DFT results

compound  space group  case  method  remark  result  experiment
trigonal vanadium tungsten molybdenum sulfide VW$_{2}$MoS$_{8}$  No. 156  under 1 GPa  PBE+D3(BJ)  -  (V − V$_{0}$)/V$_{0}$ -1.828 %  -
Ca3BaO  Pm-3m  -  PBEsol  -  enthalpy of formation -0.81 eV/atom  -
hexagonal hafnium(III) nitride  No. 194  -  PBEsol  -  bulk modulus 286 GPa  HfN (Fm-3m): bulk modulus = 260 GPa
B3 aluminium antimonide  -  (001)-plane biaxial strain: +3%, cell clamped out of plane  PW91  -  computed lowest direct bandgap 0.866 eV  unstrained AlSb (F-43m): smallest direct gap = 2.3 eV
tetragonal barium ferroniobate  No. 123  (001)-plane biaxial strain: +3%  revTPSS  not the ground state  density of states within about 0.2 eV of the Fermi energy 0.223 states/eV per atom; spin polarisation near the Fermi level -29.82 %; maximum atom-resolved spin moment 3.678 μ_B  -
orthorhombic zirconium manganese phosphide ZrMnP  No. 62  -  PBE  -  enthalpy of formation -1.06 eV/atom  -
monoclinic barium calcium hafnium oxide BaCaHf$_{2}$O$_{6}$  No. 6  -  PBE  -  electron effective mass m* 0.56 m₀  -
α-nickel(II) molybdate  No. 12  -  PBE+U  -  enthalpy of formation -1.82 eV/atom  formation enthalpy = -1.816 eV/atom (298 K)
hexagonal tantalum tungsten nitride TaW$_{2}$N$_{3}$  No. 190  -  MACE-MPA-0 (machine-learned potential)  -  volume per atom 10.1 Å³/atom  -
cobalt(IV) oxide  -  two-dimensional crystal  LDA  doubtful: the smearing may have much effect on the result  spin polarisation near the Fermi level -61.29 %; maximum atom-resolved spin moment 0.700 μ_B  -
pyrite-type RuS2  Pa-3  -  PBEsol  without LO-TO splitting  highest-frequency Γ mode without LO–TO splitting 439 cm⁻¹  -
orthorhombic NiYBO$_{4}$  No. 62  -  PBE+U  -  volume per atom 11.6 Å³/atom  -
trigonal Co$_{2}$NBr  No. 156  -  PET-OMat-S (machine-learned potential)  -  elastic stiffness constant C$_{44}$ 23.96 GPa; Poisson's ratio ν$_{H}$ in the Hill approximation 0.262; aggregate compressional wave velocity V$_{P}$ 3.747 km/s; polycrystalline shear wave velocity 2.129 km/s; Debye temperature from elastic constants 290.9 K  -
indium(II) selenide  -  two-dimensional crystal, biaxial in-plane strain ε = +0.75%  PBE  -  directional harmonic mean hole mass ⟨1/m$_{h}$*⟩⁻¹ 3.102 m₀; ΔE vs. the undeformed cell 0.448 meV per atom; mean normal membrane stress (tension positive) 0.472 N/m  -
tetragonal trizinc diphosphide  -  (001)-plane biaxial strain: +1%  PET-OMat-S+D3(BJ) (machine-learned potential)  -  ΔE vs. the undeformed cell 1.169 meV per atom; average in-plane normal stress (+ tensile, − compressive) 1.019 GPa  -
Sn2Ge2SeTe3  Pm  -  r²SCAN+rVV10  -  d$_{max}$ from Se to its first coordination shell 2.794 angstrom  -
cubic potassium lanthanum tin oxide KLaSn$_{2}$O$_{6}$  No. 225  -  HSEsol  -  computed VBM–CBM gap 2.66 eV  -
trigonal calcium titanium molybdenum oxide CaTiMoO$_{6}$  No. 149  -  PBEsol  -  volume per atom 12.5 Å³/atom  -
rhombohedral hafnium aluminum carbide Hf$_{5}$Al$_{2}$C$_{3}$  No. 166  (0001)-plane biaxial strain: +0.5%  PET-OMAD-S (machine-learned potential)  -  volume per atom 15.6 Å³/atom  -
aluminium nitride  -  two-dimensional crystal, uniaxial ε = -0.8% along the shortest lattice translation  PBE0@PBE  -  E$_{vac}$ − E$_{CBM}$ 1.79 eV  -
tetragonal MnFe$_{5}$Ni$_{6}$ intermetallic  No. 123  (001)-plane biaxial strain: -1%  PBE  -  density of states within about 0.4 eV of the Fermi energy 0.852 states/eV per atom; spin polarisation near the Fermi level -8.39 %; maximum atom-resolved spin moment 2.595 μ_B  -
cubic niobium-three-tin  No. 221  under 3 GPa  PBE  -  volume per atom 18.5 Å³/atom  Nb3Sn (Pm-3n) at ambient pressure: volume = 18.42 Å³/atom (diffraction)
triclinic aluminum indium tungsten oxide Al$_{5}$InWO$_{12}$  No. 1  (001)-plane biaxial strain: +1%  PBE  -  a-axis lattice constant 5.714 angstrom; lattice parameter b 5.851 angstrom; c-axis lattice parameter 5.983 angstrom; ρ 5.450 g/cm3; average nearest-neighbour interatomic distance 1.902 angstrom; minimum distance from Al to its nearest neighbors 1.849 angstrom  -
rhombohedral lutetium gallium aluminum oxide LuGaAl$_{2}$O$_{6}$  No. 146  -  PBE  -  ρ 6.428 g/cm3; average nearest-neighbour interatomic distance 1.941 angstrom; a-axis lattice constant 5.108 angstrom; c-axis lattice parameter 13.54 angstrom; mean distance d$_{avg}$ of the 6 nearest atoms from the Lu site 2.213 angstrom  -